Simulation summary

Within HSE, BeZn₄SSe₄ (space group R3m) is found to have an electron effective mass of 0.17 m_0.
BSiPN₄ (space group R3) ((101̄0) biaxial strain, ε = +3%) was studied in GGA-PBEsol, where its energy difference ΔE with respect to the unstrained lattice equals 29.07 meV atom⁻¹ and its average of the two in-plane principal stresses (tension taken as positive) equals 12.72 GPa.
Within HSE, SiC (space group P6̄m2) is found to have a theoretical bandgap of 0.00 eV. As measured, SiC (P63mc) has a band gap of 3.33 eV (optical).
Within MACE-MPA-0 (machine-learned potential), LiLuC2O6 (space group R-3) (+0.8% uniaxial strain along [0001]) is found to have a volume of 10.7 Å³/atom.
Na₂Cd₂F₄BrCl (space group I4mm) was studied in GGA-PBEsol (remark: doubtful), where its directional harmonic mean hole mass ⟨1/mh*⟩⁻¹ equals 2.130 m_0.
AlAu₂Cu₉ (space group P3̄m1) was studied in optPBE-vdW, where its volume equals 13.5 Å³/atom.
BiSO₃F (space group P2₁/m) was studied in SevenNet-l3i5 (machine-learned potential), where its volume equals 18.0 Å³/atom.
AlBAsSb (space group Pmm2) ((001) biaxial strain, ε = -1%) was studied in r²SCAN, where its d_max from As to its first coordination shell equals 2.423 Å and its strain perpendicular to the (001) plane equals 0.650 %.
NiAs-type SnCu (shear strain of +4.5% between the [0001] and [112̄0] directions) was studied in rMS-RPBEl, where its theoretical bandgap equals 0.00 eV.
TiCoAl (space group I4mm) (uniaxial strain ε = -1.5% along [001]) was studied in MS1, where its volume equals 13.4 Å³/atom.
Within GW (G0W0 from r²SCAN), Na₂Ag₃Br₅ (space group C2/m) is found to have a theoretical minimum direct band gap of 3.290 eV.
Within HSE, Mg2HfTiN4 (space group P2/m) (+1% uniaxial strain along [001]) is found to have a theoretical minimum direct band gap of 1.650 eV, an energy difference ΔE with respect to the unstrained lattice of 1.372 meV atom⁻¹ and a uniaxial stress (tension positive) of 4.496 GPa.
Within GGA-PBEsol, AgGaSTe (space group I212121) is found to have a theoretical bandgap of 0.51 eV.
fluorite-type NiSi₂ ((111) biaxial strain, ε = +3.6%) was studied in r²SCAN (remark: without LO-TO splitting), where its highest-frequency Γ mode without LO–TO splitting equals 332 cm-1.
Mg₆AlSn (space group Amm2) was studied in r²SCAN+SOC, where its volume equals 21.7 Å³/atom.
RhPt₂Al₂ (space group P3̄m1) was studied in r²SCAN, where its min. optical phonon freq. at Γ (imag. as negative) equals 115.0 cm-1.
beta-Co₂As₂O₇ (space group C2/m) (at p = 5 GPa) was studied in GGA-PBEsol, where its volume equals 11.2 Å³/atom. Experimentally, Co2As2O7 (P-1) at ambient pressure has a volume of 11.81 Å³/atom (295 K, diffraction).
Ga₄PAs₂Sb (space group I4̄2m) was studied in r²SCAN, where its electron effective mass equals 0.06 m_0.
AgAuCl₄ (space group C2/c) ((001) biaxial strain, ε = -1%) was studied in r²SCAN+D3(BJ), where its d_max from Au to its first coordination shell equals 2.309 Å and its strain perpendicular to the (001) plane equals 1.240 %.
TlBiS2 (space group R-3m) was studied in r²SCAN (remark: without LO-TO splitting), where its highest-frequency Γ mode without LO–TO splitting equals 243 cm-1.
Within PET-OMat-S (machine-learned potential), Al4P2AsSb (space group I-4) is found to have an elastic stiffness coefficient c44 of 50.89 GPa, a maximum phonon frequency at Γ (simulation cell) of 408.0 cm-1, a Poisson's ratio (Hill) of 0.262, a Vickers hardness predicted by an empirical model of 5.859 GPa, a longitudinal sound speed in the polycrystalline material of 6.104 km/s and an aggregate shear-wave velocity VS of 3.466 km/s.
PdNi₅ (space group P6̄m2) was studied in r²SCAN (remark: doubtful: the result may have an error that comes from the set-up or the analysis), where its min. optical phonon freq. at Γ (imag. as negative) equals -290.1 cm-1.
CaPd3Au2 (space group P6/mmm) was studied in PBEsol+DMFT, where its theoretical bandgap equals 0.00 eV.
NaNbSe₃ (space group R3̄) was studied in r²SCAN, where its volume equals 26.2 Å³/atom.